1. KInS2 (space group R-3m), (11-20) surface, 5.8 Å film: PET-MAD-S 1.6 (machine-learned potential) surface energy 0.5 J/m²
2. cubic LiF(110) slab (space group Fm-3m), 10.1 Å thick: DFT (PBE) electron affinity 1.1 eV; vs expt.: LiF (Fm-3m): electron affinity = 1 eV (nanostructure, 15 nm nanocrystalline film on Si(001), not epitaxial, (e)
3. monoclinic ordered W0.5Mo0.5Si2 (space group C2/m): SevenNet-0 (machine-learned potential) volume 14 Å³ per atom
4. orthorhombic ScTi2N3 (space group Immm): DFT (PBE) volume 10 Å³ per atom
5. tetragonal Sc2InGaN4 (space group P4/mmm): DFT (PBEsol) volume 11 Å³ per atom
6. trigonal Ti3SnS8 (space group P-3m1): PBE+D3(BJ) volume 19 Å³ per atom
7. cuprite (Cu2O), neutral interstitial O, Cu-rich limit, 24-atom supercell: rev-vdW-DF2 (remark: doubtful: it includes the strain energy of another functional's geometry) formation energy 1.4 eV
8. fcc Ir, neutral interstitial C atom, 27-atom supercell, referenced to the pure elements: LAK (remark: doubtful: it includes the strain energy of another functional's geometry) formation energy 3.2 eV
9. rhombohedral Sr2PbAl3Ge3H3 (space group R3): DFT (PBEsol) volume 19 Å³ per atom
10. monoclinic ordered Ta0.5Nb0.5P(010) slab (space group Cm), 5.0 Å thick: DFT (PBEsol) calculated band gap 0.0 eV
11. Y4AsO4Cl (space group P2/m): DFT (PBE) formation energy -3.0 eV per atom
12. monoclinic YNbO4 (space group P2/c), Zr substituting for Y, 1 in every 4 substituted: r2SCAN meta-GGA calculated widest gap near the Fermi level 3.317 eV, calculated gap between filled and empty levels 0.296 eV; vs expt.: undoped YNbO4 (C2/c): optical gap = 4.3 eV (luminescence excitation spectrum)
13. trigonal HfTe2 (space group P-3m1): DFT-LDA density of states within about 0.4 eV of the Fermi level 0.289 states/eV per atom
14. anatase IrO2 (space group I41/amd): SevenNet-l3i5 (machine-learned potential) volume 13 Å³ per atom; vs expt.: IrO2 (P42/mnm): volume = 10.68 Å³/atom (diffraction)
15. tetragonal Au8Pd4InBi3 (space group I4/mmm): DFT (PBEsol) volume 18 Å³ per atom
16. tetragonal CoSn2 (space group I4/mcm): DFT (PBE) (remark: doubtful: it includes the strain energy of another functional's geometry) formation energy 0.2 eV per atom